Computed values

Within GGA-PBE, tetragonal TaTiN in P4/nmm, no. 129 (biaxially strained by -1% in the (100) plane) is found to have a volume per atom of 12.6 Å³ per atom. Within PET-MAD-S 1.6 (machine-learned potential), GeSiO4 in C2 (-2% biaxial strain in the (001) plane) is found to have a volume per atom of 14.9 Å³ per atom. tetragonal Ba₂HfPbO₆ in P4/mmm, no. 123 (uniaxially strained by +1.2% along [001]) was studied in r²SCAN+SOC, where its volume per atom equals 15.2 Å³ per atom. Within SevenNet-0 (machine-learned potential), cubic InGa₃N₄ in Pm3̄m, no. 221 is found to have a volume per atom of 10.9 Å³ per atom. rhombohedral V₃Sb₂ in R3̄m, no. 166 (biaxially strained by +1% in the (0001) plane) was studied in r²SCAN, where its volume per atom equals 18.1 Å³ per atom. Zr5CN4 in C2/m (-0.8% biaxial strain in the (100) plane) was studied in GGA-PBEsol, where its volume per atom equals 11.9 Å³ per atom. In5GaSb6 in Pm was studied in GGA-PBE, where its volume per atom equals 35.3 Å³ per atom. CuAu-I ordered InGaAs₂ was studied in GGA-PBE, where its volume per atom equals 26.7 Å³ per atom. Within GGA-PBEsol, monoclinic Ta₂Nb₂AsP₃ in Cm, no. 8 is found to have a volume per atom of 15.9 Å³ per atom. tetragonal LiCuF₂ in P4/mmm, no. 123 was studied in GGA-PBE, where its volume per atom equals 11.1 Å³ per atom. Within PBE+D3(BJ), rhombohedral Nb₂S₂TeSe in R3m, no. 160 (biaxially strained by -1.5% in the (0001) plane) is found to have a volume per atom of 20.2 Å³ per atom. Within GGA-PBE, tetragonal SnSrTi₂O₆ in P4mm, no. 99 is found to have a volume per atom of 13.4 Å³ per atom. trigonal HfPd₂Te₄Se₂ in P3m1, no. 156 (biaxially strained by +1.6% in the (0001) plane) was studied in PBE+D3(BJ), where its volume per atom equals 24.3 Å³ per atom. bct tin in I4/mmm, no. 139 (uniaxially strained by -2.4% along [100]) was studied in MACE-MPA-0 (machine-learned potential), where its volume per atom equals 27.6 Å³ per atom. In the lab, unstrained Sn (I4/mmm) shows a volume of 29.51 Å³/atom (diffraction). hexagonal gallium nitride in P6̄m2, no. 187 was studied in GGA-PBEsol, where its volume per atom equals 10.1 Å³ per atom. Experiment gives GaN (P63mc) a volume of 11.52 Å³/atom (diffraction). orthorhombic In₂B₂N₃P in Amm2, no. 38 was studied in PET-OMAD-S (machine-learned potential) (remark: doubtful: it relaxed to a cell whose proportions differ from the given one's by over 8%), where its volume per atom equals 12.7 Å³ per atom. Within GGA-PBE, tetragonal InAgSi₂O₆ in I4̄2m, no. 121 is found to have a volume per atom of 9.5 Å³ per atom. Cs4TiSnCl12 in P4/mmm (at 0.5 GPa) was studied in CHGNet 0.3.0 (machine-learned potential), where its volume per atom equals 32.1 Å³ per atom. Within MACE-MPA-0 (machine-learned potential), hexagonal manganese telluride in P6₃/mmc, no. 194 (at 2 gigapascals) is found to have a volume per atom of 22.5 Å³ per atom. In the lab, MnTe (P63/mmc) at ambient pressure shows a volume of 25.20 Å³/atom (diffraction). tetragonal InGa₂As₃ in I4̄m2, no. 119 (biaxially strained by -1.2% in the (001) plane) was studied in GGA-PBE, where its volume per atom equals 25.4 Å³ per atom. Within GGA-PBEsol, monoclinic IrRhCo₂ in Cm, no. 8 is found to have a volume per atom of 12.2 Å³ per atom. Within PBE+D3(BJ), SiC in P-6m2 is found to have a volume per atom of 8.8 Å³ per atom. In experiments on SiC (R3m), the volume is 10.33 Å³/atom (diffraction). B20 manganese monosilicide in P2₁3, no. 198 was studied in GGA-PBEsol, where its volume per atom equals 11.2 Å³ per atom. In the lab, MnSi (P213) shows a volume of 11.82 Å³/atom (diffraction). Within GGA-PBE, tetragonal FeRe₂CSn in P4/mmm, no. 123 (remark: not the ground state) is found to have a volume per atom of 13.5 Å³ per atom.